Calculated properties

- zirconium carbide (ZrC) (space group R-3m): PBEsol density of states within about 0.2 eV of the Fermi level 0.600 states/eV per atom
- RbKSb₂O₆ (space group P4/mmm): PBE (remark: doubtful) density of states within about 0.2 eV of the Fermi level 0.243 states/eV per atom
- Tl₂PBr (space group P4/mmm): PBEsol density of states within about 0.2 eV of the Fermi level 0.420 states/eV per atom, mean Fermi velocity 6.405 10⁵ m/s
- tetragonal cesium superoxide: r²SCAN density of states within about 0.2 eV of the Fermi level 2.190 states/eV per atom, mean Fermi velocity 0.891 10⁵ m/s
- ordered Ga₀.₇₅Al₀.₂₅ (space group P-6m2): revPBE (remark: doubtful) density of states within about 0.2 eV of the Fermi level 0.416 states/eV per atom, mean Fermi velocity 12.95 10⁵ m/s
- HgIn (space group R-3m), +1.2% biaxial strain in the (0001) plane: LDA+SOC density of states within about 0.2 eV of the Fermi level 0.447 states/eV per atom, mean Fermi velocity 11.99 10⁵ m/s
- Pt2GeSi (space group Pmc21), -1.5% uniaxial strain along [010]: PBE density of states within about 0.2 eV of the Fermi level 0.243 states/eV per atom, energy relative to the unstrained cell 1.637 meV/atom, uniaxial stress, positive in tension -2.163 GPa
- cadmium selenide (CdSe) (space group P6₃/mmc): PBE (remark: doubtful) density of states within about 0.2 eV of the Fermi level 0.018 states/eV per atom
- Cr2CN (space group P-6m2), -3% uniaxial strain along [0001]: RPBE density of states within about 0.2 eV of the Fermi level 0.475 states/eV per atom
- copper(I) selenide (Cu₂Se) (space group Cmcm): PBE density of states within about 0.2 eV of the Fermi level 0.048 states/eV per atom
- PbSnSb₂ (space group R3m), constrained to the PbSnBi₂ lattice: PBE density of states within about 0.2 eV of the Fermi level 0.661 states/eV per atom, mean Fermi velocity 7.280 10⁵ m/s
- CuCoNi₂Al₄ (space group Pmmm): PBEsol density of states within about 0.2 eV of the Fermi level 0.459 states/eV per atom
- CoNi (space group P4/mmm), under biaxial strain of +0.75% in the (001) plane: PBEsol density of states within about 0.2 eV of the Fermi level 1.190 states/eV per atom, spin polarisation near the Fermi level -72.69 %, largest spin moment on one atom 1.647 μB, energy relative to the unstrained cell 0.951 meV/atom, mean in-plane stress, positive in tension 2.182 GPa; vs experiment: unstrained CoNi (alloy, Fm-3m): ordered moment 1.8 μB (for Co, neutron diffuse scattering)
- HgGeSe3, sheet: PBE density of states within about 0.2 eV of the Fermi level 0.498 states/eV per atom
- CuPdNiGa (space group F-43m): PBEsol density of states within about 0.2 eV of the Fermi level 0.545 states/eV per atom, mean Fermi velocity 5.515 10⁵ m/s
- B2 IrAl: r²SCAN density of states within about 0.2 eV of the Fermi level 0.200 states/eV per atom, shear modulus (Hill average) 111.4 GPa, Young's modulus (Hill average) 291.7 GPa, elastic constant C11 356.4 GPa, elastic constant C12 202.9 GPa, elastic constant C44 143.1 GPa
- VPtPd₂Si₄ (space group Pm): BLYP density of states within about 0.2 eV of the Fermi level 0.648 states/eV per atom
- hcp Cd (space group P63/mmc), -4.5% biaxial strain in the (0001) plane: r²SCAN (remark: doubtful) density of states within about 0.2 eV of the Fermi level 0.236 states/eV per atom, mean Fermi velocity 14.14 10⁵ m/s, energy relative to the unstrained cell 57.59 meV/atom
- MoVS₄ (space group P-6m2), +2% uniaxial deformation along [1-100]: PBEsol density of states within about 0.2 eV of the Fermi level 0.405 states/eV per atom, spin polarisation near the Fermi level -28.80 %, largest spin moment on one atom 0.487 μB
- TiNbCAs (space group R3m): r²SCAN density of states within about 0.2 eV of the Fermi level 0.331 states/eV per atom, mean Fermi velocity 3.218 10⁵ m/s
- TaAsBr (space group R3m), 1 GPa: optB88-vdW (remark: doubtful: the average over energy may be far from the value at the Fermi level itself, and can even change the other way) density of states within about 0.2 eV of the Fermi level 0.561 states/eV per atom
- Th₃Pb₂ (space group P4/mbm): r²SCAN density of states within about 0.2 eV of the Fermi level 0.887 states/eV per atom
- MoReS₄, two-dimensional crystal, isotropic in-plane strain of -1.2%: PBE density of states within about 0.2 eV of the Fermi level 0.502 states/eV per atom, energy relative to the unstrained cell 3.078 meV/atom, mean in-plane stress, positive in tension -1.364 N/m
- ScTi₃N₄ (space group Pm-3m), under biaxial strain of +2% in the (001) plane: revTPSS density of states within about 0.2 eV of the Fermi level 0.395 states/eV per atom
- vanadium pentoxide (V₂O₅) (space group I4/mmm), 16 GPa: PBE+D2 density of states within about 0.2 eV of the Fermi level 0.251 states/eV per atom
- InSb (space group I-4m2), on the lattice of GaSb: LDA density of states within about 0.2 eV of the Fermi level 0.337 states/eV per atom, mean Fermi velocity 13.20 10⁵ m/s
- Ta₂Nb₂WC₅ (space group R-3m), under biaxial strain of -1% in the (0001) plane: PBE (remark: doubtful: the k-mesh, or the interpolation on it, may be too coarse) density of states within about 0.2 eV of the Fermi level 0.356 states/eV per atom
- Sr₂Ti₂Bi₂OF₂ (space group I4/mmm): PBEsol density of states within about 0.2 eV of the Fermi level 0.389 states/eV per atom
- AuPO2 (space group R-3m): LDA (remark: doubtful) density of states within about 0.2 eV of the Fermi level 0.086 states/eV per atom
- Ni₂Cu₅ (space group C2/m), under biaxial strain of +3.6% in the (001) plane: r²SCAN density of states within about 0.2 eV of the Fermi level 0.518 states/eV per atom
- Nb₄CN₃ (space group P3m1), under biaxial strain of -0.75% in the (0001) plane: PBE density of states within about 0.2 eV of the Fermi level 0.385 states/eV per atom, energy relative to the unstrained cell 1.318 meV/atom, mean in-plane stress, positive in tension -2.119 GPa
- CsCl-type ruthenium monosilicide (space group Pm-3m), under biaxial strain of +2% in the (001) plane: PBE density of states within about 0.2 eV of the Fermi level 0.138 states/eV per atom, energy relative to the unstrained cell 16.64 meV/atom, mean in-plane stress, positive in tension 10.43 GPa